First-principles data

## BLi₅O₄ (space group Pmmn)
r2SCAN results
mean atomic volume: 8 Å^3/atom

## orthorhombic perovskite F₃NaV
PBE results
formation energy: -2.6 eV atom⁻¹

## AlOCl (space group Pmmn)
HSE06 results
theoretical band gap Eg: 7.4 eV

## ReGa4 (space group Im-3m)
r2SCAN results
mean atomic volume: 19 Å^3/atom

## UHTe (space group P4/nmm)
PBE results
mean atomic volume: 20 Å^3/atom

## As₂Mn₂Zn (space group P4̄m2)
HSE06 results
theoretical band gap Eg: 0.4 eV

## aluminum orthotantalate (space group C2/m)
PBE results
mean atomic volume: 12 Å^3/atom
observed: volume = 11.73 Å³/atom (diffraction)

## LaBeSi (space group I41md)
r2SCAN results
formation energy: -0.6 eV atom⁻¹

## AsHg₃IO₄ (space group Pc)
r2SCAN results
density ρ: 8.86 g/cm^3
E_hull (compound itself excluded from the hull): 41 meV atom⁻¹
crystal binding energy relative to isolated atoms: 2.61 eV atom⁻¹

## BLi₄N₅ (space group P4/mmm)
PBE results
magnetic moment per atom: 0.0 μ_B/atom

## MnPCl8 (space group P42/n)
PBE results
theoretical band gap Eg: 1.0 eV

## CCa₂Os (space group Immm)
r2SCAN+rVV10 results
mean atomic volume: 24 Å^3/atom

## SrPt2Cu2Si4 (space group P42mc), no spin
r2SCAN results
mean atomic volume: 16 Å^3/atom

## C₃MoReW (space group R3)
PBE results
magnetic moment per atom: 0.0 μ_B/atom

## CCl₂NP (space group P2₁)
r2SCAN+D4 results
mean atomic volume: 24 Å^3/atom

## CaMnSb₂ (space group Pnma)
r2SCAN+rVV10 results
mean atomic volume: 26 Å^3/atom

## sulfuryl dichloride (space group Fdd2)
HSE06 results
theoretical band gap Eg: 5.5 eV

## Al₇CrNiV (space group I4/mmm)
r2SCAN results
density ρ: 4.14 g/cm^3
E_hull (compound itself excluded from the hull): 41 meV atom⁻¹
crystal binding energy relative to isolated atoms: 4.12 eV atom⁻¹
density of states at the Fermi energy: 0.27 per eV per atom

## Ge₃Ir (space group Im3̄)
r2SCAN results
contribution of germanium p states to the DOS at the Fermi energy: 0.502 per eV per atom of any kind

## Cu₂Mg₃Ni₂O₈ (space group C2/m)
r2SCAN results
theoretical band gap Eg: 0.0 eV

## alpha-germanium(II) selenide
HSE06 results
theoretical minimum direct energy gap: 0.33 eV
observed: smallest direct gap = 1.15 eV (single crystal, room-temperature absorption)

## BaIn₄Te₃ (space group I4/mcm)
r2SCAN+rVV10 results
formation energy: -0.6 eV atom⁻¹

## BeO₄Te (space group I4̄)
HSE06 results
formation energy: -1.4 eV atom⁻¹

## AgPSr (space group P6₃/mmc)
HSE06 results
theoretical minimum direct energy gap: 0.90 eV

## B₂Nb₃Ru₅ (space group P4/mbm)
r2SCAN results
theoretical band gap Eg: 0.0 eV

## ordered MgTe₀.₇₅S₀.₂₅ (space group I4̄2m)
HSEsol results
theoretical minimum direct energy gap: 2.99 eV
density ρ: 3.55 g/cm^3
E_hull (compound itself excluded from the hull): 38 meV atom⁻¹

## Au₂Be₂Y (space group I4/mmm)
r2SCAN results
formation energy: -0.5 eV atom⁻¹

## NiS₈Ti₄ (space group C2/m), double counting: fixed, kelvin: 600
PBEsol+DMFT at 600 K with a fixed double counting, paramagnetic results
theoretical paramagnetic-phase band gap from dynamical mean-field theory: 0.0 eV
effective mass enhancement from dynamical mean-field theory: 1.5
DMFT electronic specific heat coefficient per formula unit: 11.4 mJ/(mol K²)
max. long-lived local moment mz (DMFT, PM phase): 0.4 Bohr magnetons
largest single-axis instantaneous local moment from dynamical mean-field theory: 1.49 Bohr magnetons

## BaNi₄O₈ (space group R3̄m)
r2SCAN+U results
density ρ: 4.68 g/cm^3
E_hull (compound itself excluded from the hull): 41 meV atom⁻¹

## rutile TiO2 (space group P42/mnm)
r2SCAN+U results
mean atomic volume: 10 Å^3/atom
observed: volume = 10.38 Å³/atom (diffraction)

## BRh₆Ti₂ (space group Fm3̄m)
PBE results
shear modulus: 113.4 GPa
Young's modulus of elasticity: 292 GPa

## LiNi₂O₆Rh (space group C2/m)
r2SCAN results
formation energy: -1.2 eV atom⁻¹